First-principles data

Pb2SeTe in R-3m / B3LYP / computed smallest direct gap 1.602 eV; vs observed: PbSe0.5Te0.5 (alloy, Fm-3m): band gap = 0.3 eV (300 K, optical gap)
InGa2Al3N6 in Cm / MACE-MPA-0 (machine-learned potential) / volume 12 Å³ per atom